r2SCAN meta-GGA run on tetragonal strontium magnesium molybdenum oxide, at T = 300 K finished: lattice thermal conductivity κ_L = 2.1 W m⁻¹ K⁻¹, isotopically pure lattice thermal conductivity = 2.1 W m⁻¹ K⁻¹, lattice contribution to the thermal conductivity with 100 nm grains = 2.0 W m⁻¹ K⁻¹, thermal diffusivity due to phonons = 0.78 mm²/s, specific-heat-weighted anharmonic phonon linewidth in percent of frequency = 5.4
r2SCAN meta-GGA run on LiAlB2O5 in C2/c, at 300 K finished: lattice thermal conductivity (κ_l) along [100] = 2.7 W m⁻¹ K⁻¹, lattice thermal conductivity along [010] = 2.8 W m⁻¹ K⁻¹, κ_L along c = 3.6 W m⁻¹ K⁻¹
r2SCAN meta-GGA run on beta-Cu2V2O7 in C2/c, at 300 K finished: lattice thermal conductivity κ_L = 2.5 W m⁻¹ K⁻¹, isotopically pure lattice thermal conductivity = 2.5 W m⁻¹ K⁻¹, lattice contribution to the thermal conductivity with 100 nm grains = 2.1 W m⁻¹ K⁻¹, thermal diffusivity due to phonons = 1.1 mm²/s, specific-heat-weighted anharmonic phonon linewidth in percent of frequency = 3.1
r2SCAN meta-GGA run on NaBOB (NaBC4O8) in Cmcm, orthorhombic, at T = 300 K finished: lattice thermal conductivity (κ_l) along [100] = 1.3 W m⁻¹ K⁻¹, κ_L along c = 1.5 W m⁻¹ K⁻¹
r2SCAN meta-GGA run on silver zinc phosphate (AgZnPO4) in P21/c, monoclinic, at T = 300 K finished: lattice thermal conductivity κ_L = 0.93 W m⁻¹ K⁻¹, isotopically pure lattice thermal conductivity = 0.93 W m⁻¹ K⁻¹, thermal diffusivity due to phonons = 0.44 mm²/s, specific-heat-weighted anharmonic phonon linewidth in percent of frequency = 4.6
r2SCAN meta-GGA run on germanium oxide (GeO2) in Ama2, orthorhombic, at T = 300 K finished: lattice thermal conductivity κ_L = 7.9 W m⁻¹ K⁻¹, isotopically pure lattice thermal conductivity = 8.0 W m⁻¹ K⁻¹, lattice contribution to the thermal conductivity with 100 nm grains = 5.6 W m⁻¹ K⁻¹, thermal diffusivity due to phonons = 4.5 mm²/s, specific-heat-weighted anharmonic phonon linewidth in percent of frequency = 1.7; vs experiment: GeO2 (P42/mnm): thermal conductivity 52.9 W/(m K) (film, 1100 nm, along c, 300 K, time-domain thermoreflectance)
r2SCAN meta-GGA run on Ba2EuTaO6 in R-3, at 300 K finished: lattice thermal conductivity (κ_l) along [100] = 1.4 W m⁻¹ K⁻¹, lattice thermal conductivity along [010] = 1.4 W m⁻¹ K⁻¹, κ_L along c = 1.6 W m⁻¹ K⁻¹
r2SCAN meta-GGA run on silicon dioxide (SiO2) in P21/c, monoclinic, at T = 300 K finished: lattice thermal conductivity κ_L = 4.8 W m⁻¹ K⁻¹, isotopically pure lattice thermal conductivity = 4.8 W m⁻¹ K⁻¹, lattice contribution to the thermal conductivity with 100 nm grains = 4.6 W m⁻¹ K⁻¹, thermal diffusivity due to phonons = 2.8 mm²/s, specific-heat-weighted anharmonic phonon linewidth in percent of frequency = 3.1; vs experiment: SiO2 (amorphous, vitreous silica): thermal conductivity 1.4 W/(m K) (298 K)
r2SCAN meta-GGA run on Sc2MoO6 in P42/mnm, tetragonal, at T = 300 K finished: lattice thermal conductivity κ_L = 5.1 W m⁻¹ K⁻¹, isotopically pure lattice thermal conductivity = 5.1 W m⁻¹ K⁻¹, lattice contribution to the thermal conductivity with 100 nm grains = 4.2 W m⁻¹ K⁻¹, thermal diffusivity due to phonons = 1.9 mm²/s, specific-heat-weighted anharmonic phonon linewidth in percent of frequency = 5.9
r2SCAN meta-GGA run on NASICON-type TlZr2(PO4)3, at T = 300 K finished: lattice thermal conductivity κ_L = 1.5 W m⁻¹ K⁻¹, isotopically pure lattice thermal conductivity = 1.5 W m⁻¹ K⁻¹, lattice contribution to the thermal conductivity with 100 nm grains = 1.4 W m⁻¹ K⁻¹, thermal diffusivity due to phonons = 0.79 mm²/s, specific-heat-weighted anharmonic phonon linewidth in percent of frequency = 3.4
r2SCAN meta-GGA run on SrMg3(CO3)4 in R32, rhombohedral, at T = 600 K finished: lattice thermal conductivity κ_L = 2.2 W m⁻¹ K⁻¹, isotopically pure lattice thermal conductivity = 2.2 W m⁻¹ K⁻¹, lattice contribution to the thermal conductivity with 100 nm grains = 2.1 W m⁻¹ K⁻¹, thermal diffusivity due to phonons = 0.69 mm²/s, specific-heat-weighted anharmonic phonon linewidth in percent of frequency = 3.8
r2SCAN meta-GGA run on Cs2Al2O(PO4)2 in P-1, triclinic, at T = 300 K finished: lattice thermal conductivity (κ_l) along [100] = 1.9 W m⁻¹ K⁻¹, lattice thermal conductivity along [010] = 1.9 W m⁻¹ K⁻¹
r2SCAN meta-GGA run on NZP-type rubidium zirconium phosphate, at T = 300 K finished: lattice thermal conductivity κ_L = 1.7 W m⁻¹ K⁻¹, isotopically pure lattice thermal conductivity = 1.7 W m⁻¹ K⁻¹, lattice contribution to the thermal conductivity with 100 nm grains = 1.6 W m⁻¹ K⁻¹, thermal diffusivity due to phonons = 0.89 mm²/s, specific-heat-weighted anharmonic phonon linewidth in percent of frequency = 3.3
r2SCAN meta-GGA run on chromium(III) carbodiimide (Cr2(CN2)3) in R-3c, rhombohedral, at T = 600 K finished: lattice thermal conductivity (κ_l) along [100] = 11 W m⁻¹ K⁻¹, lattice thermal conductivity along [010] = 11 W m⁻¹ K⁻¹, κ_L along c = 13 W m⁻¹ K⁻¹
r2SCAN meta-GGA run on LaCrO4(OH) in P21/c, monoclinic, at T = 300 K finished: lattice thermal conductivity (κ_l) along [100] = 1.8 W m⁻¹ K⁻¹, lattice thermal conductivity along [010] = 1.2 W m⁻¹ K⁻¹
r2SCAN+U run on Ag2MnTeO6 in R3, rhombohedral, at T = 600 K finished: lattice thermal conductivity (κ_l) along [100] = 1.6 W m⁻¹ K⁻¹, lattice thermal conductivity along [010] = 1.6 W m⁻¹ K⁻¹, κ_L along c = 0.66 W m⁻¹ K⁻¹